Ge2SbAsS5 (P3m1) was studied in DFT-PBE, where its CBM effective mass equals 1.12 m₀. Within DFT-r2SCAN, SrBaHf2O6 (Cmmm) (constrained to the SrBaTi2O6 lattice) is found to have a CBM effective mass of 0.44 m₀. perovskite barium metastannate was studied in DFT-PBEsol, where its CBM effective mass equals 0.16 m₀. Measurements on BaSnO3 (cubic perovskite, Pm-3m) find an electron mass of 0.36 m_e (film, 7.6e+20 carriers per cm³, degenerate n-type, raised by nonparabolicity). ScInSi2O7 (C2) was studied in DFT-PBE, where its CBM effective mass equals 0.53 m₀. Within DFT-PBE, PbGe2C3 (P3m1) is found to have a CBM effective mass of 0.13 m₀. Cs2Pt3S2Se2 (Fmm2) (+2% (001) biaxial strain) was studied in RPBE (remark: doubtful), where its CBM effective mass equals 1.09 m₀. Within DFT (LDA), PbSiN2 (P3m1) (remark: doubtful) is found to have a CBM effective mass of 0.53 m₀. A 2D form of ordered Mo0.5W0.5S2 (uniaxial strain of +4.5% in the sheet plane, transverse to the shortest primitive vector) was studied in PW91, where its CBM effective mass equals 0.36 m₀. Within DFT-PBE, a 2D form of W2Mo2S7Se is found to have a CBM effective mass of 0.42 m₀. Within DFT-r2SCAN, Cs2LiLuCl6 (R-3m) is found to have a CBM effective mass of 1.46 m₀. Within DFT-PBEsol, Sc2GaAl3N6 (Cm) (uniaxially strained by -1% along [100]) is found to have a CBM effective mass of 0.43 m₀. antimony sulfide bromide (Pnma) (+1.2% (100) biaxial strain) was studied in DFT (LDA) (remark: doubtful: the k-points may have missed a band edge, or a crossing of bands), where its CBM effective mass equals 0.34 m₀. BaAl2HfO6 (P4/mmm) was studied in DFT-PBEsol, where its CBM effective mass equals 0.52 m₀. hafnium germanate (P-4m2) was studied in mBJ, where its CBM effective mass equals 0.36 m₀. Within RPBE, bismuthinite (bismuth sulphide) is found to have a CBM effective mass of 0.34 m₀. When Bi2S3 (Pnma) is measured, the electron mass is 0.76 m_e (polycrystal, 3.4e+19 carriers per cm³, 295 K). Within revTPSS, Cu2InScO4 (P2/m) is found to have a CBM effective mass of 0.65 m₀. Within GLLB-SC, yttrium orthotantalate (P21) (+2.4% (001) biaxial strain) (remark: doubtful) is found to have a CBM effective mass of 1.63 m₀. GaAl2B3N6 (Cm) (+3% uniaxial strain along [100]) was studied in DFT-PBEsol, where its CBM effective mass equals 0.59 m₀. B3P2As (Cmc21) was studied in DFT-PBEsol (remark: doubtful), where its CBM effective mass equals 0.35 m₀. Within DFT-PBE, K6ZnTe4 (P63mc) is found to have a CBM effective mass of 0.27 m₀. GeBi3SbTe7 (P3m1) was studied in rVV10, where its CBM effective mass equals 0.12 m₀. ScAlN2 (P4/mmm) (+4.5% shear strain between [100] and [001]) was studied in DFT (LDA), where its CBM effective mass equals 0.20 m₀. A sheet of GeSe (+1.6% uniaxial strain in its plane, at right angles to a shortest lattice vector) was studied in DFT-PBE (remark: doubtful: the k-points may have missed a band edge, or a crossing of bands), where its CBM effective mass equals 0.34 m₀. Ba2ZrPbO6 (I4/m) was studied in DFT (LDA), where its CBM effective mass equals 0.38 m₀.